Computed values

formula & symmetry & case & method & remark & result & measured \\
\hline
Au$_{3}$Hf$_{5}$ & No. 123 & - & PET-OMat-S (machine-learned potential) & - & lowest optical phonon frequency at Γ (imaginary shown as negative) 40.31 cm-1 & - \\
Ag$_{3}$Ni$_{4}$W & No. 139 & - & r2SCAN & - & mass density 11.36 g cm⁻³; nearest-neighbor distance averaged over all atoms 2.593 Å; unit-cell parameter a 3.915 Å; c 14.16 Å; mean bond length between the Ni site and its 12 nearest neighbours 2.683 Å & - \\
Ga$_{2}$In$_{4}$Se$_{5}$S & No. 156 & at 4 GPa & HSE06+D3 & - & average electron effective mass 0.13 mₑ & - \\
TiBaO$_{3}$ & No. 87 & - & HSE06 & - & calculated band-gap energy 3.93 eV & TiBaO3 (tetragonal, P4mm): band gap 3.2 eV \\
K4Pb4As2SbP & Cm & - & PBEsol & - & average volume per atom 33.1 Å³/atom & - \\
columbite-type SnO$_{2}$ & - & +2.4% uniaxial strain along [001] & SevenNet-l3i5 (machine-learned potential) & - & E$_{strained}$ − E$_{unstrained}$ 4.468 meV/atom; uniaxial stress σ (positive in tension) 4.847 GPa & - \\
Al$_{5}$Pt$_{3}$ & No. 65 & - & EAM (force field) & doubtful: it relaxed to a cell whose proportions differ from the given one's by over 8% & bulk modulus K 166 GPa & - \\
ScSiS$_{3}$ & No. 148 & - & rev-vdW-DF2 & - & ΔE$_{f}$ -1.36 eV per atom & - \\
C$_{22}$H$_{12}$S$_{2}$ & No. 4 & at 4 GPa & M06-SX & - & calculated band-gap energy 1.98 eV & - \\
AuLa$_{3}$O$_{6}$ & No. 10 & - & r2SCAN & - & average electron effective mass 1.31 mₑ & - \\
CdI$_{2}$ & - & freestanding sheet & PBEsol & - & calculated band-gap energy 2.43 eV & - \\
BiMnNO & No. 129 & at 12 GPa & HSE06 & - & calculated band-gap energy 0.00 eV & - \\
C$_{2}$H$_{6}$Br$_{2}$SSe & No. 14 & at 0.5 GPa & rVV10 & - & average volume per atom 14.5 Å³/atom & C2H6Br2SSe (P21/c) at ambient pressure: volume 14.88 Å³/atom (100 K, diffraction) \\
CsIrS2 & P63/mmc & - & HISS & - & elastic constant C$_{13}$ 42.17 GPa; elastic constant C$_{33}$ 109.0 GPa; elastic constant C$_{44}$ 36.95 GPa; Poisson's ratio (Hill) 0.256; aggregate compressional wave velocity V$_{P}$ 4.439 km/s; polycrystalline shear wave velocity 2.541 km/s & - \\
chalcopyrite MgSiP$_{2}$ & - & -4.5% uniaxial strain along [110], other dimensions held & LAK & - & hole effective mass m$_{h}$* harmonically averaged over directions 0.436 mₑ & - \\
Al$_{3}$PtFe$_{2}$ & No. 123 & +2% uniaxial strain along [100] & r2SCAN & - & density of states N(E) averaged over approximately E$_{F}$ ± 0.2 eV 0.536 states/eV per atom; electron spin polarization in an energy window around E$_{F}$ -50.68 %; largest on-site spin moment 0.333 Bohr magnetons & - \\